With LDA, we obtain for CrBrI2 (Amm2) (remark: not the ground state) a maximum local spin moment of 3.317 μ_B.
With HSE06, we obtain for MnCoPdAu6 (Cm) a maximum local spin moment of 4.541 μ_B.
Calculations on CsKMoOF5 (Imm2) (under biaxial strain of -2% in the (010) plane) with PBEsol yield a maximum local spin moment of 0.849 μ_B, an energy difference ΔE with respect to the unstrained lattice of 1.681 meV atom⁻¹ and a mean in-plane stress σ∥ (positive = tensile) of -0.395 GPa.
With PBEsol, we obtain for Ca3CoO (Pm-3m) (collinear up-up-down state) a maximum local spin moment of 1.333 μ_B, a total energy relative to the calculation initialised with parallel magnetic moments of 39.32 meV per Co atom, a density of electronic states g(E) within roughly 0.4 eV on either side of the Fermi level of 1.102 states/eV per atom and a spin polarisation near the Fermi level of -11.53 %.
Calculations on UNCl (P4/nmm) with r²SCAN yield a maximum local spin moment of 1.993 μ_B.
With r²SCAN, we obtain for K2H4CoS2O10 (P-1) a maximum local spin moment of 2.725 μ_B.
Calculations on C14H8Fe2N6O4S4 (P-1) (at 4 GPa) with TM yield a maximum local spin moment of 1.947 μ_B.
Calculations on V3InO7 (P2_1/m) with r²SCAN yield a maximum local spin moment of 1.770 μ_B.
When LiLa2RuO6 (P21/c) is measured, the ordered moment is 2.2 μB (powder, for Ru, neutron diffraction). Calculations on LiLa2RuO6 (C2/m) with PBEsol yield a maximum local spin moment of 1.440 μ_B.
With HSE06, we obtain for RaMnWO6 (P312) (at 6 GPa) a maximum local spin moment of 2.931 μ_B.
Calculations on CsLiFeS2 (Cmme) (magnetic ordering: 120° spiral) with HSE06 yield a maximum local spin moment of 3.382 μ_B.
Calculations on SrCrF4 (I4/mcm) (ferromagnetic (101) sheets with alternating magnetization) with PBEsol yield a maximum local spin moment of 2.953 μ_B and an energy referenced to the state obtained from a ferromagnetic (FM) initial guess of -4.08 meV per Cr atom.
Calculations on scheelite-type NdNbO4 with r²SCAN yield a maximum local spin moment of 2.664 μ_B.
Calculations on PdNiF6 (R-3) (spins up-up-down-down) with r²SCAN yield a maximum local spin moment of 1.694 μ_B and an energy measured from the state obtained with initially parallel spins of 4.350 meV per Ni atom.
Calculations on NiCo2HfO6 (R3) (biaxially strained by +2.4% in the (0001) plane, cell otherwise fixed) with PBEsol+U (remark: doubtful: the cells may be in different spin or electronic states, so their differences needn't come from the stated change) yield a maximum local spin moment of 2.975 μ_B.
With PBEsol, we obtain for TiMnO4 (P2_1/c) a maximum local spin moment of 2.544 μ_B.